Simulation summary

8H-SiC (initially P63mc, polymorph 1) was studied in Tersoff (force field), where its V/N equals 9.8 Å³ per atom. In experiments on it, the volume is 10.34 Å³/atom (8-layer polytype, diffraction).

ordered Sc0.4In0.4Al0.2N (Imm2) was studied in GGA-PBE, where its V/N equals 11.6 Å³ per atom.